We ran GGA-PBE on Cd3 Mg1 O7 Zn3 [Cm, monoclinic] (+0.8% strain applied along the [001] axis) and found that its volume is 14.2 Å³ per atom.
We ran GGA-PBEsol on In1 Pt1 Zn1 [Imma, orthorhombic] and found that its formation energy is -0.35 eV per atom.
We ran WC on WC-type NbN [P6̄m2, hexagonal] (+0.5% strain applied along the [0001] axis) and found that its density of states within about 0.2 eV of the Fermi level is 0.115 states/eV per atom.
We ran PET-MAD-S 1.6 (machine-learned potential) on Br1 Ca1 P1 Sr1 [P4/mmm, tetragonal] and found that its shear modulus (Hill average) is 33.73 GPa and its Young's modulus (Hill average) is 79.83 GPa.
We ran GGA-PBEsol on Ge1 Si3 [Imm2, orthorhombic] and found that its calculated smallest direct gap is 0.519 eV.
Measurements on unstrained S (orthorhombic (rhombic), Fddd) find a highest zone-centre phonon of 473 cm⁻¹ (polycrystal, 300 K, Raman-active Ag internal mode, Raman scattering). When S [P3₂21, trigonal] (biaxial ε_∥ = +1.5%, (0001) plane) is calculated with rev-vdW-DF2 (remark: without LO-TO splitting), the highest zone-center phonon is 478 cm⁻¹.
When F4 K1 Na1 Ni1 [I4mm, tetragonal] is calculated with r²SCAN, the largest spin moment on one atom is 1.669 μB.
Measurements on CuAlO2 (delafossite 3R, R-3m) find a hole mass of 0.6 m_e (single crystal, in the basal plane, 300 K, ARPES). When 2H-CuAlO₂ [P6₃/mmc, hexagonal] is calculated with GGA-PBEsol (remark: doubtful), the hole mass (harmonic mean over directions) is 5.004 m_e.
Measurements on SrNbO3 (Pnma) find a volume of 13.07 Å³/atom (diffraction). When cubic perovskite SrNbO3 [Pm-3m] is calculated with WC, the volume is 13.1 Å³ per atom.
When Ti3Ni5 [Im-3m] is calculated with EAM (force field), the volume is 13.5 Å³ per atom.
We ran r²SCAN on Ba1 Cl1 P1 Sr1 [P4/mmm, tetragonal] and found that its lowest optical phonon at the zone centre (negative if imaginary) is 43.51 cm⁻¹.
When MoWO6 [P4mm] (+1.5% biaxial strain in the (001) plane) is calculated with HSE06@PBE, the calculated band gap is 1.77 eV.
We ran rVV10 on Bi1 Sb1 Se4 Sn1 [R3m, rhombohedral] and found that its density is 6.278 g/cm³, its mean distance to the nearest neighbour is 2.946 Å, its lattice constant a is 4.216 Å, its lattice constant c is 39.45 Å and its mean distance from the Se site to its first shell of neighbours is 3.010 Å.
We ran MACE-MPA-0 (machine-learned potential) on Co1 Ni1 Ru1 Si6 [P3m1, trigonal] and found that its elastic constant C44 is 41.83 GPa, its Poisson's ratio (Hill average) is 0.406, its longitudinal speed of sound in a polycrystal is 6.412 km/s, its transverse speed of sound in a polycrystal is 2.550 km/s and its elastic Debye temperature is 358.5 K.
When hexagonal close-packed Zr (+0.5% strain applied along the [0001] axis) is calculated with GGA-PBE, the mean transverse strain is -0.164 %.
We ran SevenNet-0 (machine-learned potential) on BiSbO4 [P-4m2] and found that its lowest optical phonon at the zone centre (negative if imaginary) is -200.7 cm⁻¹.